Calculated properties

Task: estimate the vdW-DF2 result for C6H8N2Se2 in P21/c, #14.
Answer: calculated band gap 0.0 eV

Q: What does DFT (r2SCAN) give for Ag1 As2 Cs5 in R-3m, #166?
A: The calculated band gap is 1.2 eV.

Q: What does hybrid DFT (HSE06) give for Ga6AlNSb6 in Imm2?
A: The calculated band gap is 0.0 eV.

Q: What does HSEsol give for hexagonal WC in P-6m2 (+1.5% biaxial strain in the (11-20) plane)?
A: The calculated band gap is 0.0 eV.
Measurements on unstrained WC (P-6m2) find a band gap of 0 eV (a metal, no gap).

Task: estimate the vdW-DF-cx result for ZrMo2SnTe8 in P2/m (at 4 GPa).
Answer: calculated band gap 0.0 eV

Q: What does hybrid DFT (HSE06) give for Co5 In2 Ni1 in R3m, #160?
A: The calculated band gap is 0.0 eV.

Task: estimate the r2SCAN+D3(BJ) result for Hg2 S5 Sn1 Zn2 in C2221, #20.
Answer: calculated band gap 0.3 eV

Q: What does TASK give for Bi3 Mg2 Rb1 Zn2 in R-3m, #166?
A: The calculated band gap is 0.4 eV.

Q: What does DFT (r2SCAN) give for rhombohedral perovskite potassium niobium oxide (+2% (10-10) biaxial strain)?
A: The calculated band gap is 2.6 eV.

Task: estimate the DFT (PBEsol) result for Au4 Br8 Li3 Na1 in R-3m, #166 (+2.4% (0001) biaxial strain).
Answer: calculated band gap 2.6 eV

Task: estimate the RS-DDH result for Cu1 Nb1 O3 in C2/m, #12.
Answer: calculated band gap 2.3 eV
Experiment gives it a band gap of 2.0 eV.

Q: What does evGW0@r2SCAN give for B1 Cu2 In1 S4 in I-4, #82?
A: The calculated band gap is 2.0 eV.

Q: What does vdW-DF-cx give for Pt1 W3 in Pm-3n, #223?
A: The calculated band gap is 0.0 eV.

Q: What does hybrid DFT (HSE06) give for Mg6CdAl in P4/mmm?
A: The calculated band gap is 0.0 eV.

Task: estimate the hybrid DFT (HSE06) result for Ge1 Ni3 Pd3 Si5 in P4mm, #99 (under uniaxial strain of -1.2% in the [110] direction).
Answer: calculated band gap 0.0 eV

Q: What does HSE06+D3 give for GaSCl in Amm2 (+1.5% biaxial strain in the (001) plane, other dimensions held)?
A: The calculated band gap is 3.8 eV.